Calculated properties

At the PBEsol0 level, Fe1 Li1 O8 S2 (C2/m) shows a net magnetization of 0.4 Bohr magnetons per atom. According to DFT-r2SCAN, Co1 Ir1 (R-3m) (lattice fixed to that of CoFe) (remark: doubtful) has a net magnetization of 0.8 Bohr magnetons per atom. At the DFT-PBE level, Ca1 Fe4 Hf1 (F-43m) shows a net magnetization of 0.9 Bohr magnetons per atom. At the DFT-PBEsol level, Mo1 S2 Se2 Sn1 (P3m1) (lattice fixed to that of ZrSnS2Se2) shows a net magnetization of 0.0 Bohr magnetons per atom. At the DFT (LDA) level, Sb1 Se4 V1 (P-6m2) (biaxial ε_∥ = +3%, (11-20) plane) shows a net magnetization of 0.2 Bohr magnetons per atom. At the DFT-r2SCAN level, Co1 Ni1 Sn2 (Pmm2) shows a net magnetization of 0.3 Bohr magnetons per atom. At the DFT-PBEsol level, FeCoAgPb (F-43m) (at 12 GPa) shows a net magnetization of 1.0 Bohr magnetons per atom. At the PW91 level, Co1 Rh1 (P3m1) (P3m1 configuration, 12% heteroatomic pairs) shows a net magnetization of 0.9 Bohr magnetons per atom. According to DFT (LDA), VNbSe4 (Cmmm) (-1% biaxial strain in the (001) plane) has a net magnetization of 0.0 Bohr magnetons per atom. According to SCAN, Fe2PtNi9 (P4/mmm) has a net magnetization of 1.1 Bohr magnetons per atom. According to DFT-PBE, L21 TiCo2Mn has a net magnetization of 1.2 Bohr magnetons per atom. At the LAK level, Ag1 Cd1 Mn1 Ni1 (P4mm) shows a net magnetization of 1.2 Bohr magnetons per atom. At the DFT-PBE level, Cl6 Eu1 Lu1 (P-6) shows a net magnetization of 0.8 Bohr magnetons per atom. At the PBE+U level, Gd1 Re6 Sn6 (P6/mmm) shows a net magnetization of 0.5 Bohr magnetons per atom. At the PW91 level, CdMn2ZnTe4 (R3m) (-0.8% uniaxial strain along [11-20]) shows a net magnetization of 1.2 Bohr magnetons per atom. At the revTPSS level, Ni1 Si1 Ti2 (I-4m2) (lattice fixed to that of Mn2NiSi) shows a net magnetization of 0.0 Bohr magnetons per atom. At the revPBE level, spinel cadmium selenochromite (Fd-3m) shows a net magnetization of 0.9 Bohr magnetons per atom. In experiments on CdCr2Se4 (Fd-3m), the saturation moment per atom is 0.86 μB (spinel, 4.2 K). At the DFT-r2SCAN level, Nb1 S8 Ti1 V2 (Pm) shows a net magnetization of 0.2 Bohr magnetons per atom. According to DFT-PBEsol, Nb1 Ni1 Si2 (I-4m2) (lattice fixed to that of NbNiAl2) has a net magnetization of 0.0 Bohr magnetons per atom. At the DFT-PBE level, ScVAs2 (R-3m) (-1.6% biaxial strain in the (0001) plane) shows a net magnetization of 0.4 Bohr magnetons per atom. According to r²SCAN+rVV10, CrI3 (R-3) has a net magnetization of 0.8 Bohr magnetons per atom. Experimentally, CrI3 (R-3) has a saturation moment per atom of 0.775 μB (BiI3 type). According to r²SCAN+rVV10, Cd1 Cu2 O6 Sn3 (P4mm) has a net magnetization of 0.0 Bohr magnetons per atom. At the DFT-PBEsol level, CsCl-type BeCo shows a net magnetization of 0.2 Bohr magnetons per atom. According to DFT (LDA), Co1 Ru1 (R-3m) (remark: not the ground state; doubtful) has a net magnetization of 0.2 Bohr magnetons per atom. At the revPBE level, MnCo3 (R-3m) (-0.5% biaxial strain in the (0001) plane) shows a net magnetization of 2.0 Bohr magnetons per atom. Experiment gives unstrained Co0.75Mn0.25 (alloy, Fm-3m) a saturation moment per atom of 0.5 μB (magnetisation). According to DFT-r2SCAN, Cr3 Na2 Ni1 O8 (R-3m) has a net magnetization of 0.6 Bohr magnetons per atom. According to TPSS, La2 Mn2 O3 Se2 (I4/mmm) (FM) has a net magnetization of 1.1 Bohr magnetons per atom. According to DFT-PBE, MnFe4Co2 (Fmm2) has a net magnetization of 2.0 Bohr magnetons per atom. At the SCAN level, NiPt (R-3m) shows a net magnetization of 0.6 Bohr magnetons per atom. Experimentally, NiPt (disordered, Fm-3m) has a saturation moment per atom of 0.25 μB (disordered, vibrating sample magnetometer). At the PBE+U level, α-gadolinium metaborate shows a net magnetization of 0.7 Bohr magnetons per atom. According to DFT-PBEsol, Co2 W1 (I4/mmm) (remark: doubtful) has a net magnetization of 0.1 Bohr magnetons per atom. According to PBE+D3(BJ), In1 Te4 V1 (P-6m2) has a net magnetization of 0.2 Bohr magnetons per atom.